Simulation summary

rhombohedral KNbO3 [R3m] | PET-OMAD-S (machine-learned potential) | average volume per atom: 12.9 Å³/atom [measured: KNbO3 (P4mm): volume = 12.98 Å³/atom (diffraction)]